| Formula | Symmetry | System | expt. | Theory | Remark | Net moment [μB per atom] |
|---|---|---|---|---|---|---|
| Rb2CrW3O12 | C2/m | - | - | r²SCAN | - | 0.11 |
| GdZrPt6 | P63/mmc | - | - | PBE+U | - | 0.88 |
| Zr9Cr4Ni | P6_3/mmc | - | - | GGA-PBE | - | 0.04 |
| NaFe4Sb12 | Im-3 | biaxially strained by +3% in the (001) plane | - | GGA-PBE | - | 0.18 |
| cubic cobalt(II,III) oxide | - | at a pressure of 8 GPa | - | rev-vdW-DF2 | - | 0.43 |
| VS2 (vanadium disulfide) | - | 2D sheet | - | WC | - | 0.27 |
| Ta2Re2S7Se | P3m1 | - | - | DFT-LDA | - | 0.00 |
| wüstite (iron(II) oxide) | - | initially R-3m | - | r²SCAN | - | 2.00 |
| WReS4 | P-6m2 | at a pressure of 1.5 GPa | - | r2SCAN+rVV10 | - | 0.14 |
| Fe2Co3Ni3 | Pmmm | biaxially strained by +4.5% in the (001) plane | - | DFT-LDA | - | 1.51 |
| HfNbTi2O8 | C2/m | - | - | GGA-PBEsol | - | 0.06 |
| MnFeCo3Ni3 | P-4m2 | (001) biaxial strain, ε_∥ = +3.6%, ε_⊥ = 0 | - | DFT-LDA | - | 1.40 |
| Ti2Fe3Ga | P6_3/mmc | fixed Zr2Fe3Ga cell | - | revTPSS | doubtful | 0.60 |
| TiMnMoO7 | P-1 | - | - | PBE+U | - | 0.30 |
| CrTi2HfN4 | Pmmm | (001) biaxial strain, ε_∥ = +2%, ε_⊥ = 0 | - | rVV10 | - | 0.22 |
| Y11Fe4In9 | Cmmm | - | - | GGA-PBE | - | 0.20 |
| RuNbO4 | Cmmm | - | - | WC | - | 0.03 |
| HfWTi2O8 | C222 | +3% biaxial strain in the (001) plane | - | GGA-PBEsol | - | 0.13 |
| β-iron monoboride | - | biaxially strained by -1% in the (001) plane | unstrained FeB (FeB type, Pnma): saturation moment per atom = 0.56 μB (bulk magnetic measurements) | revPBE | - | 0.61 |
| MnCoPd3Ni3 | P-4m2 | - | - | r²SCAN | - | 1.15 |
| CrN (chromium nitride) | I4/mmm | - | - | WC | - | 0.00 |
| VAlO3 | Pnma | - | - | PBE+U | - | 0.40 |
| Fe3Co3Pd2Ni4 | Cm | [100] axis strained uniaxially by +2.4% | - | GGA-PBEsol | - | 1.35 |
| FeNi2B3 | C2/m | [100]–[010] shear strain: +1.5% | - | GGA-PBE | - | 0.12 |
| HgMn2O4 | C2/c | - | - | GGA-PBE | - | 0.00 |
| CdMnSe2 | C2/m | +1% biaxial strain in the (010) plane | - | LAK | - | 0.00 |
| YMn2Ge2C | P4/mmm | spins alternating (110) planes | - | GGA-PBE | - | 0.00 |
| MnPd2Ge | Fm-3m | fixed MnCo2Ge cell | unstrained MnPd2Ge (L21, Fm-3m): saturation moment per atom = 0.8 μB (spontaneous magnetisation at 4.2 or 5 K) | PW91 | - | 0.87 |
| PdNi2 | I4/mmm | - | - | GGA-PBEsol | - | 0.55 |
| FeCl2 (ferrous chloride) | C2/m | [010] axis strained uniaxially by +1.5% | unstrained FeCl2 (R-3m): saturation moment per atom = 1.467 μB (single crystal, in a saturating field, 4.2 K, saturation magnetisation above the metamagnetic transition) | GGA-PBEsol | not the ground state | 0.00 |
| FePt3Ni2 | Pmmm | (001) biaxial strain, ε_∥ = +1.5%, ε_⊥ = 0 | - | GGA-PBE | - | 0.92 |
| H4MnO2BrCl | Cm | +0.5% uniaxial strain along [010] | - | r²SCAN | - | 0.56 |